{"formula": "AlVC2", "sg": "P63mc", "xc": "optB88-vdW", "enthalpy of formation [eV/atom]": -0.07}
{"formula": "cubic SrSnO3", "sg": "Pm-3m", "observed": "SrSnO3 (Pnma): volume = 13.13 Å³/atom (diffraction)", "xc": "DFT-r2SCAN", "mean atomic volume [Å³ per atom]": 13.5}
{"formula": "K2SbNbO6", "sg": "Pm", "xc": "SevenNet-l3i5 (machine-learned potential)", "lowest q = 0 optical phonon frequency ν_opt (minus sign if imaginary) [cm^-1]": 111.0}
{"formula": "lithium silver nitride (Li7Ag2N3)", "sg": "R-3m", "case": "+3.6% shear strain between [1-100] and [0001]", "xc": "PBE0@PBE", "computed E_g^dir [eV]": 2.896}